DFT results

Pt5InGe in P4/mmm, #123 by GGA-PBEsol => c33 290.4 GPa, c44 81.52 GPa, ν_VRH 0.349, longitudinal sound speed in the polycrystalline material 4.295 km s⁻¹, transverse elastic wave velocity in the polycrystal 2.071 km s⁻¹, ΘD (elastic) 274.4 K
Mn2GeI6 in C2/m, #12 by HSE => calculated energy gap 2.98 eV
Cd3Hg2Zn3S8 in P3m1, #156, ε_[0001] = -1%, uniaxial by GLLB-SC => calculated energy gap 1.59 eV
ZrAuSb in Pnma, #62 by GGA-PBEsol => density of electronic states g(E) within roughly 0.4 eV on either side of the Fermi level 0.436 states/eV per atom
Ti5TaPt6 in Cmmm, #65 by GGA-PBEsol => average volume per atom 15.1 Å^3/atom
Cu3TeS3F in R3m, #160 by r²SCAN => average volume per atom 18.5 Å^3/atom
R-niobium(V) oxide, (100)-plane biaxial strain: +1.5%, cell clamped out of plane by HSE => calculated energy gap 3.93 eV [measured: unstrained Nb2O5 (phase not stated): band gap = 3.4 eV (approximate)]
B2 uranium antimonide by HSE03 => density of electronic states g(E) within roughly 0.2 eV on either side of the Fermi level 0.665 states/eV per atom, DOS spin polarization near EF 70.91 %, largest single-site spin moment (m_max) 2.681 μB [measured: USb (Fm-3m): ordered moment = 2.82 μB (for U, antiferromagnetic)]
Fe2B (diiron boride) in I4/mcm, #140, -1.2% biaxial strain parallel to (001) by GGA-PBEsol => ΔE vs. the undeformed cell 4.629 meV atom⁻¹, half-trace of the in-plane stress tensor (compression negative) -7.156 GPa
WMoCo in P3m1, #156 by r²SCAN => lattice constant a 2.709 Å, unit-cell edge length c 6.857 Å, crystallographic density Dx 12.91 g/cc, mean nearest-neighbour (NN) spacing 2.687 Å
C12H14Cl4N4O2Pt in P-1, #2 by HSE06+D3(BJ) => CBM effective mass 2.75 m₀
Ga4PAsSb2 in Amm2, #38, under 1 GPa pressure by r²SCAN => bulk modulus B 69 GPa
Ta5Ni in Cmmm, #65 by EAM (force field) => Hill-averaged shear modulus GH 46.76 GPa, modulus of elasticity (Hill average) 127.9 GPa, energy relative to the P4/mmm phase 23.62 meV atom⁻¹, ν_VRH 0.368, longitudinal sound speed in the polycrystalline material 3.757 km s⁻¹, transverse elastic wave velocity in the polycrystal 1.719 km s⁻¹
Ba3Sc2Cu2O5S2 in I4/mmm by GGA-PBEsol => E_form -2.50 eV/atom
2H-YCuO2 in P6_3/mmc, #194, -4.5% biaxial strain parallel to (0001) by HSE (remark: doubtful: two programs disagree under PBEsol) => 193 nm extinction coefficient 0.701
rock-salt mercuric sulfide in Fm-3m, #225 by r²SCAN+D3(BJ) => average volume per atom 20.8 Å^3/atom [measured: HgS (F-43m): volume = 25.05 Å³/atom (diffraction)]
AuPb in P6_3/mmc, #194, keeping the AuSn lattice by r²SCAN => mean nearest-neighbour (NN) spacing 2.838 Å, average of the 6 shortest interatomic distances from the Pb site 2.878 Å
PbHg3TeSe3 in Cm, #8 by vdW-DF-cx => harmonic average of the effective mass of holes over crystal directions 0.444 m₀
WCrSi4C6 in P3m1, #156, (0001)-plane biaxial strain: +2.4%, cell clamped out of plane by GGA-PBEsol => density of electronic states g(E) within roughly 0.4 eV on either side of the Fermi level 0.253 states/eV per atom, DOS spin polarization near EF 13.71 %, largest single-site spin moment (m_max) 1.905 μB, half-trace of the in-plane stress tensor (compression negative) 12.03 GPa
CeAu2Sn2 in I4/mmm, #139 by DFT-LDA (remark: doubtful) => density of electronic states g(E) within roughly 0.2 eV on either side of the Fermi level 2.812 states/eV per atom, largest single-site spin moment (m_max) 0.851 μB
Ir7Pt in Fmm2, #42, ε_[001] = -1.5%, uniaxial by PET-OMAD-S (machine-learned potential) => ΔE vs. the undeformed cell 5.383 meV atom⁻¹, stress along the uniaxial loading direction (positive for tension) -8.404 GPa
hexagonal Sb2Te, ε_[11-20] = -3%, uniaxial by rVV10 => density of electronic states g(E) within roughly 0.2 eV on either side of the Fermi level 0.081 states/eV per atom, ΔE vs. the undeformed cell 4.708 meV atom⁻¹, stress along the uniaxial loading direction (positive for tension) -1.402 GPa
K6OSe2 in P-3m1, #164, applied [1-100]–[0001] shear of +4.5% by HSE => absorption edge at α = 10 μm⁻¹ 3.860 eV, reflectance at 589 nm 10.17 %, index of refraction at 589 nm 1.936, 589 nm extinction coefficient 0.000, index of refraction at 193 nm 1.986, 193 nm extinction coefficient 1.513
PbMgS2 in P3m1, at 8 GPa by WC => calculated energy gap 0.75 eV
Ag7Co2Sn2Sb in P-3m1, #164, under 12 GPa pressure by GGA-PBEsol => lattice constant a 4.435 Å, unit-cell edge length c 10.95 Å, crystallographic density Dx 10.97 g/cc, mean nearest-neighbour (NN) spacing 2.676 Å, average of the 8 shortest interatomic distances from the Co site 2.700 Å
LuScNb2Si2 in Ima2 by HSE03 => density of electronic states g(E) within roughly 0.4 eV on either side of the Fermi level 0.626 states/eV per atom
Ce2Ir3PdSi4 in P-4m2, at 10 GPa by r²SCAN => magnetization M 0.12 μB/atom
C4N5O3 in P-1, #2, under 4.5 GPa pressure by TM => density of electronic states g(E) within roughly 0.4 eV on either side of the Fermi level 0.201 states/eV per atom
W3VS8 in P-6m2, #187, keeping the W3VSe8 lattice by BEEF-vdW => magnetization M 0.08 μB/atom
MnFeSe2 in P-4m2, #115 by r²SCAN+rVV10 => density of electronic states g(E) within roughly 0.2 eV on either side of the Fermi level 0.474 states/eV per atom, mean magnitude of the group velocity on the Fermi surface 3.642 10⁵ m/s, DOS spin polarization near EF 0.77 %, largest single-site spin moment (m_max) 2.792 μB
Pb5STe4 in Imm2, #44 by GGA-PBEsol => CBM effective mass 0.58 m₀
TlGeTe3 in P-31m, #162 by r²SCAN => density of electronic states g(E) within roughly 0.2 eV on either side of the Fermi level 0.365 states/eV per atom